Simulation summary

r2SCAN+rVV10 run on MgZnO2 (P3m1), +1.6% uniaxial strain along [0001] finished: calculated minimum direct band gap = 2.118 eV; vs experimental value: MgZnO2 (alloy, P63mc): band gap 4.5 eV (film)
PBEsol run on HgSiNP (P3m1, trigonal), uniaxial strain ∥ [112̄0]: +0.75% (remark: doubtful: the gap is so narrow that the bands may be crossed or inverted) finished: calculated minimum direct band gap = 0.030 eV
PBE run on ScInSi2O7 (C2), -1% biaxial strain in the (010) plane finished: calculated minimum direct band gap = 3.653 eV
HSE06@PBE run on Ge₂PtS₃Se₃, nanosheet, ε_biax = +1% in plane finished: calculated minimum direct band gap = 1.317 eV
GW (G0W0 from PBE) run on AlSb (F-43m) finished: calculated minimum direct band gap = 2.165 eV; vs experimental value: smallest direct gap 2.22 eV (zincblende)
r2SCAN0 run on In₃Al₃N₅P (P3m1, trigonal), under biaxial strain of +1.5% in the (0001) plane finished: calculated minimum direct band gap = 0.800 eV
PBE0 run on 2H-AlP, +2% [11̄00] uniaxial strain, lateral dimensions fixed finished: calculated minimum direct band gap = 3.735 eV; vs experimental value: unstrained AlP (zincblende, F-43m): smallest direct gap 3.58 eV (300 K)
GW (G0W0 from PBE) run on ScBiO2Se (I4mm) finished: calculated minimum direct band gap = 2.657 eV